Computed values

Q: What does SevenNet-0 (machine-learned potential) give for Na3AuO (Pm-3m, no. 221)?
A: The V/N is 20 Å3/atom.

Task: estimate the LMBJ result for SnGe2SiSe8 (P-4, no. 81) (remark: doubtful).
Answer: hole eff. mass (directional harmonic avg.) 0.600 m0

Task: estimate the rev-vdW-DF2 result for Te2Se (R3m, no. 160) (remark: doubtful: two programs disagree under rev-vdW-DF2).
Answer: mean phonon thermal conductivity κph at a temperature of 300 K 2.980 W/m·K, κL perpendicular to c at 300 K 3.943 W/m·K, c-axis lattice thermal conductivity at 300 K 1.054 W/m·K and direction-averaged lattice contribution to the thermal conductivity at 300 K with every element isotopically pure 3.010 W/m·K

Task: estimate the GGA-PBEsol result for TiRh2Al3 (Pm) (remark: without LO-TO splitting).
Answer: top zone-centre optical mode 420 cm^-1

Q: What does LDA give for SrCaHf2N4 (P4mm, no. 99)?
A: The hole eff. mass (directional harmonic avg.) is 0.535 m0.

Q: What does MACE-MPA-0 (machine-learned potential) give for Ba2PdAuP2 (P-6m2, no. 187) (under an applied pressure of 2 GPa)?
A: The V/N is 25 Å3/atom.

Task: estimate the r²SCAN result for IrZn2Ge (P6_3/mmc, no. 194).
Answer: density of electronic states g(E) within roughly 0.2 eV on either side of the Fermi level 0.183 states/eV per atom

Q: What does LDA give for Na2In3Cl5 (C2/m, no. 12) (remark: doubtful: it includes the strain energy of another functional's geometry)?
A: The ΔHf is -1.3 eV/atom.

Task: estimate the AM05 result for ZnSe (R3m, no. 160).
Answer: V/N 23 Å3/atom
As measured, ZnSe (F-43m) has a volume of 22.76 Å³/atom (diffraction).

Task: estimate the PBEsol+DMFT result for AuPd2 (Immm).
Answer: theoretical electronic band gap 0.0 eV

Q: What does GGA-PBEsol give for Ca3BN3 (P4/mmm, no. 123)?
A: The ΔHf is -1.2 eV/atom.

Q: What does r²SCAN give for MgBe5S2Te4 (P3m1, no. 156) (-1.5% uniaxial deformation along [0001]) (remark: without LO-TO splitting)?
A: The top zone-centre optical mode is 625 cm^-1.

Task: estimate the r²SCAN result for Ag3NbS4 (P-43m, no. 215).
Answer: lowest optical phonon frequency at Γ (imaginary shown as negative) 42.49 cm^-1

Q: What does GGA-PBEsol give for Cs2H2FCl3 (Fmm2, no. 42) (-2.4% uniaxial deformation along [100])?
A: The strain energy Es is 0.705 meV per atom and the uniaxial stress (+ tensile, − compressive) is -0.344 GPa.

Q: What does PBEsol+D3(BJ) give for Na2POF5 (Imm2, no. 44) (remark: doubtful: it includes the strain energy of another functional's geometry)?
A: The ΔHf is -2.6 eV/atom.

Q: What does PET-MAD-S 1.6 (machine-learned potential) give for SnSiO4 (I-4, no. 82) (under an applied pressure of 2.5 GPa)?
A: The V/N is 16 Å3/atom.

Task: estimate the GGA-PBEsol result for ScZr3C (Pm-3m, no. 221) (remark: without LO-TO splitting).
Answer: top zone-centre optical mode 524 cm^-1

Q: What does r²SCAN give for hexagonal Mn3Ge (P63/mmc) (-2.4% biaxial strain in the (11-20) plane)?
A: The unit-cell edge length a is 5.367 Å, the unit-cell parameter c is 4.279 Å, the density is 7.265 g/cm^3, the mean nearest-neighbour distance is 2.635 Å, the d_min(Ge–first shell) is 2.632 Å and the d_max from Ge to its first coordination shell is 2.753 Å.
As measured, unstrained Mn3Ge (D0_19, P63/mmc) has a = 5.347 Å (composition Mn3.4Ge).

Q: What does evGW0@PBEsol give for CsTlInNbTe4 (I222, no. 23) (remark: doubtful: the step to a band edge, which was taken from another method's bands, may not hold here)?
A: The theoretical electronic band gap is 2.0 eV.

Q: What does r²SCAN+D3(BJ) give for Mg2CdZnO4 (I-42m, no. 121) (ε_biax = +1.6% in the (001) plane)?
A: The strain energy Es is 1.451 meV per atom and the mean biaxial stress (tension positive) is 1.107 GPa.

Task: estimate the GGA-PBEsol result for KNaIn2Br4 (P2/m, no. 10).
Answer: average electronic part of the relative permittivity 4.045 and directionally averaged long-wavelength refractive index 2.011

Task: estimate the MACE-MPA-0 (machine-learned potential) result for Hg2SnGeP4 (I-4) (remark: without LO-TO splitting).
Answer: top zone-centre optical mode 314 cm^-1

Task: estimate the r²SCAN result for RuPt2Li (P4/mmm, no. 123) (cell parameters taken from RuPt2Au).
Answer: product of resistivity and electron mean free path in the ab plane 5.454 10⁻¹⁶ Ω m² and ρ0λ along c 24.41 10⁻¹⁶ Ω m²

Task: estimate the HSE result for Ti2AlCu (P4/mmm, no. 123) (remark: doubtful: a missing or small moment may come from starting with too little spin, or none).
Answer: lowest optical phonon frequency at Γ (imaginary shown as negative) 137.6 cm^-1